CdHgSTe (P3m1), (0001) plane strained biaxially by -0.8% by r2SCAN meta-GGA -> energy relative to the unstrained structure 1.037 meV per atom, mean in-plane stress (negative in compression) -0.615 GPa
Gd$_{2}$Au$_{2}$Sn (P4/mbm) by PBE+U -> net magnetic moment μ 2.91 μ_B/atom
rocksalt hafnium nitride (Fm-3m) by rSCAN -> near-Fermi-level density of states (DOS, window half-width ≈ 0.2 eV) 0.293 states/eV per atom, mean magnitude of the group velocity on the Fermi surface 11.22 10⁵ m/s, arithmetic mean of the Voigt and Reuss shear moduli 172.6 GPa, Hill Young's modulus E$_{H}$ 433.0 GPa, elastic stiffness constant C$_{11}$ 638.1 GPa, elastic stiffness constant C$_{12}$ 121.5 GPa; vs experimental value: shear modulus = 202 GPa (cubic), Young's modulus = 464 GPa (NaCl type), C11 = 679 GPa (295 K, neutron scattering), C12 = 119 GPa (295 K, neutron scattering)
TaWS3Se (P3m1) by DFT (PBE) -> near-Fermi-level density of states (DOS, window half-width ≈ 0.2 eV) 0.406 states/eV per atom
orthorhombic NiGe (Pnma), -1.5% uniaxial strain along [001], other dimensions held by DFT-LDA -> average nearest-neighbor distance ⟨d$_{NN}$⟩ 2.291 Å, min. Ge–1NN distance 2.291 Å, distance from germanium to the furthest atom in its first coordination sphere 2.443 Å
Mn2AlB2 MAB phase (Cmmm), spins ferromagnetic by DFT-LDA -> near-Fermi-level density of states (DOS, window half-width ≈ 0.4 eV) 0.640 states/eV per atom, spin polarization near the Fermi level 13.65 %, largest atomic spin magnetic moment 0.321 μ_B; vs experimental value: Mn2AlB2 (Cmmm): ordered moment = 0.71 μB (for Mn, at 1.6 K, by neutron diffraction)
SnGeSi$_{4}$As$_{8}$ (Pm) by PET-OMAD-S (machine-learned potential) -> formation enthalpy 0.18 eV/atom
In$_{3}$AsSb$_{2}$ (I-4m2) by r2SCAN meta-GGA -> average volume per atom 32.7 Å³ per atom